Calculated properties

Crystal & Symmetry & Case & Method & Average volume per atom [Å³/atom] & measured \\
\hline
monoclinic SrSnIr$_2$O$_6$ (strontium tin iridium oxide) & C2/m, No. 12 & - & DFT-HSE06 & 14.6 & - \\
tetragonal Ra$_2$PbTiO$_6$ (radium lead titanium oxide) & P4mm, No. 99 & - & DFT-r2SCAN & 15.0 & - \\
tetragonal Mg$_2$SbN$_3$ & P4$_2$/mnm, No. 136 & - & DFT-HSE06 & 14.0 & - \\
aragonite CaCO3 & Pnma & - & DFT-r2SCAN & 11.2 & volume = 11.36 Å³/atom (diffraction) \\
cubic La-Ni-Bi compound LaNiBi & F-43m, No. 216 & - & DFT-r2SCAN & 25.1 & - \\
triclinic CuV$_3$O$_8$ (copper vanadium oxide) & P-1, No. 2 & - & DFT-r2SCAN & 12.6 & - \\
orthorhombic Ni$_2$FeF$_6$ (nickel iron fluoride) & Pbcn, No. 60 & - & r2SCAN+U & 11.4 & - \\
rhombohedral Li$_5$AgB$_6$C$_6$ & R-3m, No. 166 & - & DFT-r2SCAN & 8.0 & - \\
orthorhombic HgAlSbTe & Pmn2$_1$, No. 31 & - & DFT-r2SCAN & 32.0 & - \\
trigonal K-Au-Ga compound KAu$_{11}$Ga$_{20}$ & P-3m1, No. 164 & - & r2SCAN+rVV10 & 19.6 & - \\
orthorhombic W$_2$Si$_3$O$_{12}$ & Pbcn, No. 60 & - & DFT-r2SCAN & 13.8 & - \\
rhombohedral AgAsSe$_2$ & R-3, No. 148 & - & r2SCAN+rVV10 & 23.9 & AgAsSe2 (R-3m): volume = 22.54 Å³/atom (diffraction) \\
cubic KBaInMoO$_6$ & F-43m, No. 216 & - & DFT-r2SCAN & 13.6 & - \\
triclinic Se$_8$S & P1, No. 1 & - & DFT-r2SCAN & 29.1 & - \\
orthorhombic ordered Hg$_{0.5}$Cd$_{0.5}$As$_2$ & F222, No. 22 & - & r2SCAN+rVV10 & 25.1 & - \\
Ca2IrNbO6 & P21/c & - & DFT-r2SCAN & 11.8 & - \\
tetragonal ordered Hf$_{0.75}$Ti$_{0.25}$N & I4/mmm, No. 139 & - & DFT-PBEsol & 11.0 & - \\
rhombohedral NaSn$_2$S$_4$ (sodium tin sulfide) & R-3m, No. 166 & - & DFT-r2SCAN & 23.1 & - \\
triclinic Bi$_6$Mo$_2$TeO$_{18}$ & P-1, No. 2 & no spin & DFT-r2SCAN & 13.3 & - \\
YbLu3AlSiO9 & P21/c & - & DFT-r2SCAN & 13.0 & - \\
cubic ordered Mg$_{0.25}$Zn$_{0.75}$ & Pm-3m, No. 221 & - & DFT-r2SCAN & 15.7 & - \\
rhombohedral La$_2$AsCl$_2$ & R-3m, No. 166 & - & DFT (LDA) & 27.9 & - \\
rhombohedral ZnB4P4 & R3m, #160 & - & DFT-r2SCAN & 12.4 & - \\
monoclinic CuCdZnAlTe$_4$ & Pc, No. 7 & - & DFT-r2SCAN & 29.4 & - \\